With PET-OMat-S (machine-learned potential), we obtain for GaCu2Ag3Fe2 (Pmmm) a volume of 15 Å³ per atom.

Calculations on BiSb3Se6 (R3m) with DFT-LDA yield a volume of 26 Å³ per atom.

With optB88-vdW, we obtain for Ba2Si3Ge (Imm2) (+3% uniaxial strain along [010]) a volume of 27 Å³ per atom.

Experimentally, AgAuTe4 (P2/c) has a volume of 27.76 Å³/atom (diffraction). With PET-MAD-S 1.6 (machine-learned potential), we obtain for AgAuTe4 (P2/c) a volume of 29 Å³ per atom.

Calculations on GeScSbTe4 (I-4m2) (uniaxially strained by +1.5% along [001]) with PW91 yield a volume of 31 Å³ per atom.

Calculations on Mo7WN8 (Cm) (pressurized to 6 GPa) with MACE-MPA-0 (machine-learned potential) (remark: doubtful) yield a volume of 10 Å³ per atom.

With PET-OMat-S (machine-learned potential), we obtain for CuPt (P4/mmm) (pressurized to 3 GPa) a volume of 14 Å³ per atom.

Calculations on PdNiGeSi (Pmc21) (+2.4% uniaxial strain along [100]) with PET-OMat-S (machine-learned potential) yield a volume of 14 Å³ per atom.

In the lab, InP (F-43m) shows a volume of 25.41 Å³/atom (diffraction). Calculations on rock-salt InP with PBE+rVV10L yield a volume of 21 Å³ per atom.

Calculations on In2SbBi (P21/m) (+2.4% biaxial strain in the (001) plane) with DFT (PBE) yield a volume of 32 Å³ per atom.

With DFT-LDA, we obtain for VTiSi2 (Pmmm) a volume of 13 Å³ per atom.

Calculations on AlAgTi (P3m1) with DFT (PBE) yield a volume of 17 Å³ per atom.

Calculations on Ba2ZrSnO6 (P4/mmm) with DFT (PBE) yield a volume of 15 Å³ per atom.

With rigid-ion Morse (force field), we obtain for TiZrBa2O6 (Amm2) (remark: doubtful) a volume of 14 Å³ per atom.

Experiment gives Pd (Fm-3m) a volume of 14.75 Å³/atom (diffraction). With DFT (PBE), we obtain for dhcp Pd a volume of 15 Å³ per atom.

In the lab, unstrained ZrO2 (P21/c) shows a volume of 11.73 Å³/atom (298 K, diffraction). Calculations on monoclinic ZrO2 (P2_1/c) (+1.5% isotropic strain within the (001) plane) with PET-OMAD-S (machine-learned potential) yield a volume of 12 Å³ per atom.

With PET-MAD-S 1.6 (machine-learned potential), we obtain for In4CdZnSe8 (C2) a volume of 28 Å³ per atom.

With DFT (PBEsol), we obtain for AgLiO (Cmme) a volume of 14 Å³ per atom.

Calculations on Ni6Co6Cr5Pr2 (R-3m) with DFT (PBE) yield a volume of 13 Å³ per atom.

Experiment gives ThFe2 (I4/mmm) at ambient pressure a volume of 26.69 Å³/atom (diffraction). With MACE-MPA-0 (machine-learned potential), we obtain for ThFe2 (Fd-3m) (at 6 GPa) a volume of 16 Å³ per atom.

With SevenNet-l3i5 (machine-learned potential), we obtain for Cr2CN (P4/mmm) (remark: not the ground state) a volume of 9 Å³ per atom.

Calculations on Ta2W2NbC5 (C2) (at 8 GPa) with MACE-MPA-0 (machine-learned potential) yield a volume of 11 Å³ per atom.

Experimentally, unstrained BPO4 (I-4) has a volume of 10.38 Å³/atom (diffraction). Calculations on cristobalite-type BPO4 (I-4) (uniaxially strained by -1% along [110]) with MACE-MPA-0 (machine-learned potential) yield a volume of 11 Å³ per atom.

With PW91, we obtain for Zn3CdSe4 (Amm2) a volume of 26 Å³ per atom.

Experimentally, unstrained Fe2TiO5 (C2/c) has a volume of 10.43 Å³/atom (diffraction). Calculations on Fe2TiO5 (Cmc21) (+1.5% uniaxial strain along [100]) with PET-OMat-S (machine-learned potential) yield a volume of 12 Å³ per atom.

Calculations on Li3SeS2 (P4/mmm) (pressurized to 15 GPa) with DFT (PBE) yield a volume of 13 Å³ per atom.

With DFT (PBE), we obtain for Tl2V3Sc3C2 (P-4m2) a volume of 16 Å³ per atom.

Calculations on Cu4NBr (P-43m) with SevenNet-l3i5 (machine-learned potential) yield a volume of 18 Å³ per atom.

With EAM (force field), we obtain for Al3Cu2Ni (P-3m1) a volume of 14 Å³ per atom.

With DFT (PBE), we obtain for Co8NbTa3 (R3m) (+1.5% isotropic strain within the (0001) plane) a volume of 13 Å³ per atom.

Calculations on TiMnO2Br2 (Pmm2) (-1% isotropic strain within the (001) plane) with rev-vdW-DF2 yield a volume of 18 Å³ per atom.

Experiment gives ZnAu (Pm-3m) a volume of 15.58 Å³/atom (diffraction). With DFT (PBE), we obtain for B2 ZnAu (Pm-3m) a volume of 16 Å³ per atom.